Calculated properties

Task: estimate the r2SCAN+rVV10 result for the (311) surface of beryllium cadmium zinc arsenide BeCd2ZnAs8 (C222).
Answer: surface energy 0.70 J/m2

Task: estimate the r2SCAN+rVV10 result for SeO2 (selenium dioxide) (Pna2_1).
Answer: bulk modulus 24 GPa

Task: estimate the r2SCAN result for the scandium rhenium boride ScReB4 (Pbam).
Answer: energy of formation -0.63 eV/atom

Task: estimate the HSE06 result for Al2O3 (Pna21).
Answer: calculated band gap 7.00 eV
Experimentally, Al2O3 (R-3c) has a band gap of 8.8 eV.

Q: What does r2SCAN give for Y3RuSe2 (Immm)?
A: The net moment is 0.00 μB/atom.

Task: estimate the r2SCAN result for V2O(PO4) (I41/amd).
Answer: density 3.94 g/cm³, energy above competing phases -2 meV/atom, cohesive energy 5.91 eV/atom and states at Fermi level 0.13 per eV per atom

Q: What does Boltzmann equation in PET-MAD, on a structure that the potential relaxed and DFT didn't give for the cadmium zinc antimonide CdZnSb4 (P2_1/c) (temperature: 300)?
A: The mean lattice thermal conductivity at 300 K by the Boltzmann equation in a learned potential is 4.59 W/(m K), the lattice thermal conductivity in its best direction at 300 K by the Boltzmann equation in a learned potential is 5.46 W/(m K), the lattice thermal conductivity in its worst direction at 300 K by the Boltzmann equation in a learned potential is 4.06 W/(m K), the ratio of the best direction's lattice thermal conductivity to the worst's at 300 K by the Boltzmann equation in a learned potential is 1.34, the mean lattice thermal conductivity with one isotope of each element at 300 K by the Boltzmann equation in a learned potential is 4.62 W/(m K) and the mean width of the phonons, as a share of their frequency, at 300 K by the Boltzmann equation in a learned potential is 1.17 %.

Task: estimate the r2SCAN result for Sb2Si2O7 (Fdd2).
Answer: energy of formation -2.25 eV/atom